Calculated properties

- olivine Mg₂SiO₄, structure relaxed at the r²SCAN level: PBE0 calculated minimum direct energy gap 7.44 eV [experiment: band gap 7.8 eV (forsterite)]
- EuMg₂Sb₂ (P3̄m1, No. 164): HSE06 a-axis lattice constant 4.709 Å, lattice constant c 7.781 Å [experiment: a = 4.695, c = 7.724 Å (X-ray diffraction)]
- LiCrGe₂O₆ pyroxene: B3LYP calculated minimum direct energy gap 4.79 eV
- tetragonal spinel Mn₃O₄: optB88-vdW, Reuss's bound, as under hydrostatic pressure bulk modulus B_0 126 GPa [experiment: bulk modulus 134 GPa (tetragonal spinel, powder, high-pressure XRD)]
- Ba₃Er₂P₄S₁₆ (Pbcn, No. 60): RPBE ΔE_f -1.13 eV per atom
- ilmenite NiTiO3 (R-3): PBE+D3 (remark: D3 may have made this false) calculated minimum direct energy gap 1.29 eV
- orthorhombic Sb2Se3 (Pnma): B3LYP (remark: without LO-TO splitting) ω_max(Γ) 238 cm-1 [experiment: highest zone-centre phonon 213.3 cm⁻¹ (orthorhombic Pbnm, single crystal, Raman spectroscopy)]
- tetragonal scheelite BiVO4 (I41/a): LDA volume per atom 12.2 Å³ per atom [experiment: BiVO4 (Pbcn): volume 13.51 Å³/atom (diffraction)]
- CsInTe2 (C2/c): MS2 calculated minimum direct energy gap 1.77 eV
- triclinic CuWO4 (P-1), on the r2SCAN structure: B3LYP calculated minimum direct energy gap 3.59 eV
- chalcopyrite CuGaSe₂: optB86b-vdW bulk modulus B_0 65 GPa [experiment: bulk modulus 71 GPa (chalcopyrite)]
- α-CoI₂: r²SCAN+D4 ΔE_f -0.25 eV per atom [experiment: formation enthalpy -88.7 kJ/mol (298 K)]